Computed values

CaBi2 [Cmcm], (001) surface, 6.8 Å film
functional: PBEsol
workfunction: 4.0 eV

tin monoxide (SnO), indium substitutional on tin (InSn) in a sheet, In doping level: 25%
functional: PBEsol
workfunction: 4.7 eV

rhombohedral InBNAs (11$\bar{2}$0) [R3m], 5.2 Å slab
functional: PBE
workfunction: 4.7 eV

cubic FeCo (110) [Pm$\bar{3}$m], 11.9 Å slab
functional: PBEsol
workfunction: 5.0 eV

TiNiSi2 [Pmn21], (100) surface, 9.5 Å film
functional: revPBE
workfunction: 4.2 eV

WC-type tantalum carbide (11$\bar{2}$0), 9.2 Å slab
functional: PBEsol
workfunction: 3.9 eV
measured: TaC (Fm-3m): work function = 4.38 eV

tetragonal iron(II) selenide (FeSe) [P4/nmm], sheet, N = 3 layers
functional: LDA
remark: doubtful
workfunction: 4.6 eV
measured: FeSe (P4/nmm): work function = 5.05 eV (on the (001) face, by laser photoemission, on a cleaved crystal)

orthorhombic barium monosilicide (BaSi) [Cmcm], (001)-oriented surface, 10.2 Å slab
functional: PBE+D3(BJ)
workfunction: 2.5 eV